Q: What does r²SCAN+rVV10 give for tetragonal MnFe in P4/mmm (remark: doubtful)?
A: The density of states within about 0.2 eV of the Fermi level is 1.392 states/eV per atom and the mean Fermi velocity is 3.315 10⁵ m/s.

Task: estimate the DFT (PBEsol) result for trigonal PdAuSb₂ in P3̄m1.
Answer: density of states within about 0.2 eV of the Fermi level 0.417 states/eV per atom and mean Fermi velocity 7.590 10⁵ m/s

Task: estimate the DFT (PBEsol) result for hexagonal HfNi₇ in P6̄m2 (+1.2% shear deformation between [11̄00] and [0001]).
Answer: density of states within about 0.2 eV of the Fermi level 1.544 states/eV per atom, spin polarisation near the Fermi level -42.76 %, largest spin moment on one atom 0.322 μB, energy relative to the unstrained cell 0.321 meV/atom and shear stress 0.756 GPa

Task: estimate the DFT-LDA result for rhombohedral Hf₂Ti₂NbN₅ in R3̄m.
Answer: density of states within about 0.2 eV of the Fermi level 0.347 states/eV per atom

Q: What does BLYP give for tetragonal Sc₂GeO₂ in I4/mmm?
A: The density of states within about 0.2 eV of the Fermi level is 0.281 states/eV per atom.

Task: estimate the optB88-vdW result for tetragonal manganese distannide (MnSn₂) in I4/mcm (biaxially strained by +2.4% in the (110) plane).
Answer: density of states within about 0.2 eV of the Fermi level 0.812 states/eV per atom, spin polarisation near the Fermi level -29.38 % and largest spin moment on one atom 2.888 μB
Experiment gives unstrained MnSn2 (I4/mcm) an ordered moment of 2.33 μB (for Mn, neutron diffraction).

Task: estimate the MVS result for trigonal manganese disulphide (MnS₂) in P3̄m1 (biaxially strained by +2.4% in the (0001) plane).
Answer: density of states within about 0.2 eV of the Fermi level 0.198 states/eV per atom, mean Fermi velocity 4.007 10⁵ m/s, spin polarisation near the Fermi level 85.01 % and largest spin moment on one atom 3.400 μB
When unstrained MnS2 (pyrite, Pa-3) is measured, the ordered moment is 5 μB (for Mn).

Q: What does LAK give for tetragonal MgAg₂Sn in P4/mmm?
A: The density of states within about 0.2 eV of the Fermi level is 0.313 states/eV per atom.

Q: What does vdW-DF give for rhombohedral W₂ZnC in R3̄m?
A: The density of states within about 0.2 eV of the Fermi level is 0.516 states/eV per atom and the mean Fermi velocity is 3.859 10⁵ m/s.

Task: estimate the DFT (PBEsol) result for ThCr2Si2-type BaRu₂As₂.
Answer: density of states within about 0.2 eV of the Fermi level 0.345 states/eV per atom

Q: What does MVS give for rhombohedral Cd₃Sn₂S₂Te₃ in R3m?
A: The density of states within about 0.2 eV of the Fermi level is 0.102 states/eV per atom.

Q: What does WC give for tetragonal YCo₂As₂ in I4/mmm?
A: The density of states within about 0.2 eV of the Fermi level is 0.465 states/eV per atom, the spin polarisation near the Fermi level is -7.91 %, the largest spin moment on one atom is 0.692 μB, the magnetocrystalline anisotropy (positive for an easy axis) is 0.079 meV/atom, the magnetocrystalline anisotropy per volume (positive for an easy axis) is 0.823 MJ/m³ and the orbital moment of the most magnetic element is 0.049 μB.

Q: What does r2SCAN meta-GGA give for cubic trichromium silicide (Cr₃Si) in Pm3̄n (biaxially strained by +1% in the (001) plane)?
A: The density of states within about 0.2 eV of the Fermi level is 0.662 states/eV per atom and the mean in-plane stress, positive in tension is 5.555 GPa.

Q: What does SCAN+rVV10 give for CoPt4Zn in P4/mmm?
A: The density of states within about 0.2 eV of the Fermi level is 0.564 states/eV per atom, the spin polarisation near the Fermi level is -34.26 % and the largest spin moment on one atom is 2.210 μB.

Task: estimate the HSE06 hybrid DFT result for cubic W₆NiGa in Pm3̄ (biaxially strained by +3.6% in the (110) plane).
Answer: density of states within about 0.2 eV of the Fermi level 0.334 states/eV per atom

Task: estimate the rSCAN result for monoclinic TiNb₄N₅ in C2/m.
Answer: density of states within about 0.2 eV of the Fermi level 0.416 states/eV per atom

Q: What does MGGAC give for BeHgCuS3 in Imm2?
A: The density of states within about 0.2 eV of the Fermi level is 0.379 states/eV per atom.

Task: estimate the WC result for tetragonal Y₂Co₃RuGe₄ in P4̄m2 (remark: doubtful).
Answer: density of states within about 0.2 eV of the Fermi level 0.539 states/eV per atom

Task: estimate the DFT (PBEsol) result for tetragonal Mn₃B₂ in P4/mbm (pressure: 6 GPa).
Answer: density of states within about 0.2 eV of the Fermi level 0.820 states/eV per atom, spin polarisation near the Fermi level 30.06 % and largest spin moment on one atom 1.312 μB

Task: estimate the r2SCAN meta-GGA result for orthorhombic LaAlC in Cmcm.
Answer: density of states within about 0.2 eV of the Fermi level 0.170 states/eV per atom

Task: estimate the r2SCAN meta-GGA result for tetragonal Mg₂Ni in I4/mcm (remark: doubtful).
Answer: density of states within about 0.2 eV of the Fermi level 0.331 states/eV per atom

Task: estimate the WC result for orthorhombic PbSiGe₂ in Amm2 (+1.6% [100] uniaxial strain).
Answer: density of states within about 0.2 eV of the Fermi level 0.078 states/eV per atom

Task: estimate the GFN1-xTB (tight binding) result for rhombohedral ordered CGe₀.₅Si₀.₅ in R3m (-3% biaxial strain in (0001), no Poisson relaxation).
Answer: density of states within about 0.2 eV of the Fermi level 0.259 states/eV per atom

Task: estimate the BEEF-vdW result for orthorhombic TaNiB in Cmcm (pressure: 4 GPa).
Answer: density of states within about 0.2 eV of the Fermi level 0.351 states/eV per atom